Calculated properties

| formula | space group | system | functional | remark | result | experiment |
|---|---|---|---|---|---|---|
| chalcopyrite MgSb<sub>2</sub>Sn | - | silicon incorporated on the tin sublattice, substituted fraction x = 1/10 | HSE | - | computed widest gap near the Fermi level 1.109 eV; computed gap between filled and empty levels 1.109 eV | - |
| rhombohedral CaCl<sub>3</sub>Li | R3c | neutral lithium-on-calcium antisite defect, 40-atom supercell, referenced to the pure elements | r2SCAN+rVV10 | - | defect formation energy 5.39 eV | - |
| tetragonal FeNi<sub>2</sub>Pt | P4/mmm | manganese incorporated on the iron sublattice, substituted fraction x = 1/8 | r²SCAN | - | lattice constant a 3.666 Å; lattice constant c 3.662 Å; mean distance from the doped site to its 12 nearest neighbours 2.615 Å; change in volume per atom 0.359 % | - |
| rhombohedral AgBiP<sub>2</sub>Se<sub>6</sub> | R-3 | - | r2SCAN+rVV10 | - | volume 25.7 Å³/atom | volume = 25.30 Å³/atom (293 K, diffraction) |
| (101)-oriented tetragonal In<sub>2</sub>Rh surface | I4/mcm | 6.4 Å thick film | HSE | doubtful: the cells may differ in a second way, such as a distortion that only some of them made, so their differences needn't come from the stated change | density of states within about 0.2 eV of the Fermi level 0.447 states/eV per atom | - |
| (100)-oriented orthorhombic Pb<sub>4</sub>S<sub>3</sub>Se<sub>2</sub>Sn surface | Imm2 | 8.4 Å thick film | r²SCAN | - | computed band gap 1.33 eV | - |
| (001)-oriented orthorhombic La<sub>3</sub>P<sub>2</sub>Pt<sub>3</sub> surface | Cmcm | 7.7 Å thick film | rev-vdW-DF2 | - | density of states within about 0.2 eV of the Fermi level 0.638 states/eV per atom | - |
| KTiPSe5 | C2/m | - | HSE | - | computed band gap 1.79 eV | - |
| hexagonal Ga<sub>5</sub>InSr<sub>5</sub> | P-6m2 | neutral helium interstitial defect, periodic cell with 33 atoms | GGA-PBEsol | - | largest shift of a host atom 0.326 Å | - |
| (100)-oriented tetragonal NiRh<sub>3</sub> surface | I4/mmm | 3.7 Å thick film | r²SCAN | doubtful | work function 4.70 eV | - |
| Mo5RuIrAl | Pmm2 | - | DFT-LDA | - | density of states within about 0.4 eV of the Fermi level 0.632 states/eV per atom | - |
| orthorhombic Cd<sub>4</sub>Hg<sub>2</sub>S<sub>5</sub>Te | C222 | neutral sulfur monovacancy (site 1 of 3), 24-atom supercell, referenced to the pure elements | PET-MAD-S 1.6 (machine-learned potential) | - | defect formation energy 1.78 eV | - |
| Mg4MnNi7 | C2221 | middle pair | GGA-PBEsol | doubtful | spin polarisation near the Fermi level 0.23 %; net spin moment of the cell 6.364 μB | - |
| orthorhombic CN<sub>4</sub>Si<sub>2</sub> | Aea2 | nickel incorporated on the silicon sublattice, Ni doping level: 12.5% | r2SCAN+rVV10 | - | computed widest gap near the Fermi level 3.188 eV; computed gap between filled and empty levels 0.132 eV | - |
| MgHfAs2 | R-3m | (10-10) surface, 6.6 Å film | HSE | - | density of states within about 0.2 eV of the Fermi level 0.312 states/eV per atom | - |
| triclinic bismuth tantalate | - | rhenium incorporated on the tantalum sublattice (site 1 of 2), substituted fraction x = 1/4 | r²SCAN | - | lattice constant a 5.591 Å; lattice constant b 7.722 Å; lattice constant c 7.732 Å; mean distance from the doped site to its 6 nearest neighbours 1.951 Å; change in volume per atom -0.768 % | - |